Calculated properties

* MgBr$_{2}$ [R-3m, #166]: LDA elastic constant C33 30.42 GPa, elastic constant C44 6.74 GPa, Poisson's ratio (Hill average) 0.278
* SnPtS$_{4}$ [P-3m1, #164]: rVV10 elastic constant C33 33.12 GPa, elastic constant C44 13.48 GPa
* cristobalite-type BAsO$_{4}$: AM05 elastic constant C33 103.8 GPa, elastic constant C44 50.09 GPa, Poisson's ratio (Hill average) 0.205, longitudinal speed of sound in a polycrystal 5.461 km/s, transverse speed of sound in a polycrystal 3.326 km/s, elastic Debye temperature 485.6 K
* Mn$_{6}$IrNiN$_{2}$ [P4/mmm, #123]: LDA elastic constant C33 674.7 GPa, elastic constant C44 141.6 GPa
* trigonal Se: GGA-PBEsol (remark: doubtful: it relaxed to a cell whose proportions differ from the given one's by over 8%) elastic constant C33 103.0 GPa, elastic constant C44 38.06 GPa, Poisson's ratio (Hill average) 0.225, longitudinal speed of sound in a polycrystal 3.172 km/s, transverse speed of sound in a polycrystal 1.890 km/s, elastic Debye temperature 215.7 K [expt.: C33 74.1 GPa (hexagonal, single crystal, 300 K), C44 14.9 GPa (hexagonal, single crystal, 300 K), Poisson's ratio 0.27 (from measured elastic constants, ultrasonic), longitudinal speed of sound 3350 m/s, or 3.35 km/s (293 K), Debye temperature 151.7 K (hexagonal, calorimetric); Se (amorphous): transverse speed of sound 0.96 km/s (290 K)]
* InAl2As3 [P3m1]: GGA-PBEsol elastic constant C33 128.1 GPa, elastic constant C44 29.99 GPa, Poisson's ratio (Hill average) 0.278, Vickers hardness (empirical estimate) 5.185 GPa, longitudinal speed of sound in a polycrystal 5.024 km/s, transverse speed of sound in a polycrystal 2.784 km/s
* vysotskite (PdS) [P4$_{2}$/m, #84]: r²SCAN elastic constant C33 203.4 GPa, elastic constant C44 26.48 GPa, Poisson's ratio (Hill average) 0.370, longitudinal speed of sound in a polycrystal 5.115 km/s, transverse speed of sound in a polycrystal 2.322 km/s, elastic Debye temperature 300.9 K
* InAlS$_{3}$ [P6$_{3}$/mmc, #194]: GGA-PBE elastic constant C33 147.3 GPa, elastic constant C44 41.07 GPa, hole mass (harmonic mean over directions) 0.889 m_e
* NbP [P-6m2, #187]: GGA-PBEsol elastic constant C33 413.1 GPa, elastic constant C44 198.2 GPa
* Zn2NCl [P3m1]: LDA elastic constant C33 86.08 GPa, elastic constant C44 7.86 GPa, Poisson's ratio (Hill average) 0.354
* ordered Sn$_{0.5}$Si$_{0.5}$O$_{2}$ [P-42$_{1}$m, #113]: r²SCAN+D3(BJ)-ATM elastic constant C33 599.6 GPa, elastic constant C44 139.0 GPa
* ordered Si$_{0.5}$Sn$_{0.5}$ [P3m1, #156]: GGA-PBEsol elastic constant C33 125.6 GPa, elastic constant C44 33.53 GPa, Poisson's ratio (Hill average) 0.243, Vickers hardness (empirical estimate) 5.758 GPa, longitudinal speed of sound in a polycrystal 4.980 km/s, transverse speed of sound in a polycrystal 2.901 km/s
* SnSi3 [P3m1], on the lattice of GeSi3: LDA elastic constant C33 246.4 GPa, elastic constant C44 36.65 GPa, Poisson's ratio (Hill average) 0.340, longitudinal speed of sound in a polycrystal 6.620 km/s, transverse speed of sound in a polycrystal 3.262 km/s, elastic Debye temperature 401.4 K
* 1T-PtS$_{2}$: r²SCAN+D3(BJ) elastic constant C33 24.94 GPa, elastic constant C44 26.48 GPa, Poisson's ratio (Hill average) 0.210
* ordered CuGa$_{0.5}$Al$_{0.5}$O$_{2}$ [P-3m1, #164]: GGA-PBEsol elastic constant C33 539.1 GPa, elastic constant C44 33.55 GPa, Poisson's ratio (Hill average) 0.321, longitudinal speed of sound in a polycrystal 6.846 km/s, transverse speed of sound in a polycrystal 3.514 km/s, elastic Debye temperature 536.3 K
* Zn$_{2}$NI [P3m1, #156]: PBE+D3(BJ) elastic constant C33 65.07 GPa, elastic constant C44 1.36 GPa, Poisson's ratio (Hill average) 0.360
* Sr$_{2}$CaGa$_{3}$Si$_{3}$H$_{3}$ [R3, #146]: GGA-PBEsol elastic constant C33 66.73 GPa, elastic constant C44 43.16 GPa, Poisson's ratio (Hill average) 0.186, longitudinal speed of sound in a polycrystal 5.377 km/s, transverse speed of sound in a polycrystal 3.341 km/s, elastic Debye temperature 422.0 K
* α-Mg: BLYP elastic constant C33 58.56 GPa, elastic constant C44 17.95 GPa, Poisson's ratio (Hill average) 0.269, longitudinal speed of sound in a polycrystal 5.641 km/s, transverse speed of sound in a polycrystal 3.171 km/s, elastic Debye temperature 368.6 K [expt.: C33 61.7 GPa (hcp, single crystal, 298 K), C44 16.4 GPa (hcp, single crystal), Poisson's ratio 0.29 (polycrystal, 295 K), longitudinal speed of sound 5790 m/s (ultrasonic), transverse speed of sound 3.06 km/s, Debye temperature 400 K (hcp)]
* GeS [R3m, #160]: GGA-PBEsol elastic constant C33 61.87 GPa, elastic constant C44 56.74 GPa, Poisson's ratio (Hill average) 0.200, longitudinal speed of sound in a polycrystal 4.883 km/s, transverse speed of sound in a polycrystal 2.991 km/s, elastic Debye temperature 367.1 K
* WReS$_{2}$Se$_{2}$ [P-6m2, #187]: optB88-vdW elastic constant C33 50.36 GPa, elastic constant C44 11.96 GPa, Poisson's ratio (Hill average) 0.243
* CsGeClI$_{2}$ [P4/mmm, #123]: GGA-PBEsol elastic constant C33 56.31 GPa, elastic constant C44 11.70 GPa, Poisson's ratio (Hill average) 0.261, longitudinal speed of sound in a polycrystal 3.083 km/s, transverse speed of sound in a polycrystal 1.753 km/s, elastic Debye temperature 175.2 K
* r-BN: rVV10 elastic constant C33 40.17 GPa, elastic constant C44 5.02 GPa
* wurtzite AlAs: LDA elastic constant C33 154.8 GPa, elastic constant C44 33.91 GPa
* B$_{2}$SbAs [P-4m2, #115], on the lattice of B2SbP: GGA-PBEsol elastic constant C33 287.3 GPa, elastic constant C44 134.2 GPa, Poisson's ratio (Hill average) 0.226, longitudinal speed of sound in a polycrystal 7.112 km/s, transverse speed of sound in a polycrystal 4.230 km/s, elastic Debye temperature 572.0 K
* Ga$_{2}$AlP$_{3}$ [P3m1, #156]: GGA-PBEsol elastic constant C33 171.5 GPa, elastic constant C44 44.41 GPa
* ThInTe [P4/nmm, #129]: r²SCAN elastic constant C33 91.09 GPa, elastic constant C44 38.07 GPa, Poisson's ratio (Hill average) 0.283, longitudinal speed of sound in a polycrystal 3.670 km/s, transverse speed of sound in a polycrystal 2.021 km/s, elastic Debye temperature 216.2 K
* Pb$_{3}$SSe$_{2}$ [P-3m1, #164]: GGA-PBE elastic constant C33 74.11 GPa, elastic constant C44 42.18 GPa, Poisson's ratio (Hill average) 0.250, longitudinal speed of sound in a polycrystal 3.386 km/s, transverse speed of sound in a polycrystal 1.956 km/s, elastic Debye temperature 209.7 K
* Ag$_{2}$YInSe$_{4}$ [I-4, #82]: LDA elastic constant C33 73.36 GPa, elastic constant C44 7.63 GPa, Poisson's ratio (Hill average) 0.441, longitudinal speed of sound in a polycrystal 3.485 km/s, transverse speed of sound in a polycrystal 1.134 km/s, elastic Debye temperature 127.5 K
* Al$_{3}$As$_{2}$Sb [I-4m2, #119]: GGA-PBEsol elastic constant C33 95.49 GPa, elastic constant C44 44.56 GPa, Poisson's ratio (Hill average) 0.272, Vickers hardness (empirical estimate) 5.284 GPa, longitudinal speed of sound in a polycrystal 5.343 km/s, transverse speed of sound in a polycrystal 2.988 km/s
* InBNSb [R3m, #160]: LDA elastic constant C33 231.3 GPa, elastic constant C44 34.30 GPa
* anti-K2NiF4-type Ba$_{4}$Bi$_{2}$O: LDA elastic constant C33 70.31 GPa, elastic constant C44 15.96 GPa
* alpha-cristobalite SiO$_{2}$: LDA elastic constant C33 49.65 GPa, elastic constant C44 66.98 GPa [expt.: C33 42.4 GPa (Brillouin scattering), C44 67.2 GPa (Brillouin scattering)]